DFT results

Q: What does r²SCANh give for trirutile magnesium bismuthate?
A: The mean atomic volume is 12.5 A^3/atom.

Task: estimate the r²SCAN result for EuZn₂P₂ (space group P-3m1).
Answer: elongation of the equilibrium crystal shape 1, flatness of the crystal's equilibrium form 1.01, percentage area of the main crystallographic form in the equilibrium habit 84 %, area-averaged γ of the equilibrium crystal shape (ECS) 0.57 J m-2, E_f of a 5 nm nanoparticle -0.765 eV/atom and Wadell sphericity of the Wulff polyhedron 0.84

Q: What does r²SCAN give for PrPt (space group Cmcm)?
A: The mean atomic volume is 24.7 A^3/atom.

Q: What does HSE give for TmOF (space group R-3m) (remark: 4f levels left out)?
A: The calculated energy gap is 7.03 eV.

Experimentally, Li3N (P6/mmm) has a volume of 11.36 Å³/atom (diffraction).
Task: estimate the r²SCAN result for β-trilithium nitride (space group P6₃/mmc).
Answer: mean atomic volume 8.4 A^3/atom

Task: estimate the r²SCAN+rVV10 result for the (001) surface of ZnAs2O4 (space group P21/c).
Answer: electron affinity χ from a semilocal functional 2.21 eV and VBM depth below vacuum (semi-local functional) 6.17 eV

Q: What does r²SCAN+rVV10 give for tantalum dioxide fluoride (TaO₂F) (space group P4/mmm)?
A: The density is 6.41 g/cm^3, the energy relative to the most stable decomposition products is 131 meV per atom and the cohesion energy is 6.86 eV/atom.

Task: estimate the r²SCAN result for Ac₂Pt (space group Pnma).
Answer: density 9.10 g/cm^3, cohesion energy 5.11 eV/atom and total DOS at the Fermi energy 0.72 per eV per atom

Q: What does HSE give for barium aluminum tantalate (Ba₂AlTaO₆) (space group Fm-3m)?
A: The calculated energy gap is 5.18 eV.

Q: What does VASP (PBEsol with hybrid band edges) give for ZnTe doped to 10^17.05 cm⁻³ with lithium and grown at 720 °C with the anion chemical potential a fraction 1 of the way from the anion-poor to the anion-rich limit?
A: The base-10 logarithm of the hole concentration per cm³ is 17.16, the acceptor level E_A is 0.0447 eV, the log₁₀(compensating charge density/cm⁻³) is 15.1 and the supersaturation Δμ is -0.712 eV.

Q: What does VASP (PBEsol with hybrid band edges) give for a solid solution of 10 mol% CdTe in ZnTe, P-doped at a level of 10^18.13 cm⁻³, grown under hydrogen (10^0 bar, 750 °C, anion share 0.6) and thermally annealed at 400 °C?
A: The base-10 logarithm of the hole concentration per cm³ is 17.99, the acceptor level E_A is 0.0452 eV, the log₁₀(compensating charge density/cm⁻³) is 14.4 and the supersaturation Δμ is -0.0833 eV.

Task: estimate the VASP (mBJ) result for a Ga₃InP₄ film of thickness 1.4 µm and doping density 3 × 10^16 cm^-3.
Answer: voltage at breakdown 66.9 V and electron threshold energy for impact ionization 3.24 eV